Computed values

When HgPbSe2 [P3m1] is calculated with LAK, the hole mass (harmonic mean over directions) is 0.556 m_e.
We ran PBE on Sr2MgWO6 [I4/m] and found that its mean electronic relative permittivity is 4.341, its long-wavelength refractive index (mean over directions) is 2.083, its birefringence (extraordinary less ordinary index) is 0.014 and its lowest optical phonon at the zone centre (negative if imaginary) is -27.63 cm⁻¹.
When W6RhPt [P4/mmm] (+1% biaxial strain in the (001) plane) is calculated with LAK, the calculated band gap is 0.0 eV.
When Si2CN4 [Aea2] (-1.2% biaxial strain in the (001) plane) is calculated with PBEsol, the longest distance from Si to its first shell of neighbours is 1.732 Å and the strain normal to the (001) plane is 0.255 %.
We ran PBEsol on HfSi5N8 [Pm] and found that its calculated smallest direct gap is 3.003 eV.
We ran r2SCAN on In6AlSb2As5 [Cm] and found that its energy of formation is -0.4 eV/atom.
We ran PET-OMat-S (machine-learned potential) on Ti5CoAl10 [P4mm] and found that its shear modulus (Hill average) is 71.84 GPa, its Young's modulus (Hill average) is 177.2 GPa, its elastic constant C11 is 180.7 GPa, its elastic constant C12 is 76.52 GPa, its elastic constant C13 is 72.78 GPa and its elastic constant C33 is 189.9 GPa.
When PtNi3Ge4 [R3] (on the lattice of PtNi3Si4) is calculated with PBE, the density of states within about 0.2 eV of the Fermi level is 0.350 states/eV per atom.
We ran Tersoff (force field) on ordered Ge0.375Si0.625 [Cmm2] (at 6 GPa) and found that its lowest optical phonon at the zone centre (negative if imaginary) is 173.3 cm⁻¹.
We ran PBE on V3Zn [Pmm2] (remark: doubtful: it includes the strain energy of another functional's geometry) and found that its energy of formation is 0.1 eV/atom.
When CrCoCl3Br3 [R3] is calculated with rev-vdW-DF2, the energy of formation is -0.9 eV/atom.
When Na2TaNbO6 [R3] is calculated with PBE, the lattice constant a is 5.544 Å, the lattice constant c is 13.82 Å, the density is 5.628 g/cm³, the mean distance to the nearest neighbour is 2.026 Å, the shortest distance from O to its first shell of neighbours is 1.917 Å and the longest distance from O to its first shell of neighbours is 2.092 Å.
We ran r2SCAN on Hf3Nb2O10 [I4/mmm] (-2.4% biaxial strain in the (001) plane) and found that its lattice constant a is 3.467 Å, its lattice constant c is 25.26 Å, its density is 9.639 g/cm³, its mean distance to the nearest neighbour is 2.142 Å, its shortest distance from O to its first shell of neighbours is 2.138 Å and its longest distance from O to its first shell of neighbours is 2.541 Å.
When SrGaGeH [P3m1] (+2% biaxial strain in the (10-10) plane, other dimensions held) is calculated with LDA (remark: doubtful: the gap is so narrow that the bands may be crossed or inverted), the calculated band gap is 0.1 eV.
We ran PBE+D3 on Al3P2As [P3m1] (+1.12% shear strain between [11-20] and [1-100]) (remark: doubtful) and found that its mean electron mass is 0.33 m_e.
We ran vdW-DF on Ti3Nb3C4 [P-3m1] (at 2.5 GPa) and found that its density of states within about 0.2 eV of the Fermi level is 0.465 states/eV per atom.
When In3GaTe2Se2 [P3m1] (+2.4% biaxial strain in the (0001) plane, other dimensions held) is calculated with r²SCAN+D3(BJ), the mean distance to the nearest neighbour is 2.708 Å, the shortest distance from Te to its first shell of neighbours is 2.816 Å and the longest distance from Te to its first shell of neighbours is 2.819 Å.
We ran MACE-MPA-0 (machine-learned potential) on NiFe2 [P-3m1] and found that its energy of formation is 0.1 eV/atom.
When Bi3AlO6 [R3] (-3% biaxial strain in the (0001) plane) is calculated with PBE0@PBE, the calculated smallest direct gap is 4.427 eV.
We ran PET-OMAD-S (machine-learned potential) on Y4Pd4InBi [P4/m] and found that its bulk modulus is 86 GPa.
As measured, Si0.5Ge0.5 (diamond-type random alloy, Fd-3m) has a highest zone-centre phonon of 490 cm⁻¹ (film, 300 K, Raman scattering). When wurtzite Si0.5Ge0.5 [P6_3mc] (-2.4% biaxial strain in the (0001) plane) is calculated with GFN1-xTB (tight binding) (remark: without LO-TO splitting), the top optical phonon is 359 cm-1.
When In2GaP2As [Imm2] is calculated with PBE, the calculated smallest direct gap is 0.339 eV.
We ran MACE-MPA-0 (machine-learned potential) on 19H-SiC [P3m1] (+4.5% uniaxial strain along [0001], other dimensions held) and found that its energy relative to the unstrained cell is 33.13 meV/atom and its uniaxial stress, positive in tension is 21.32 GPa.
We ran PBE on ordered Ta0.5Nb0.5N [Imm2] and found that its calculated smallest direct gap is 0.686 eV.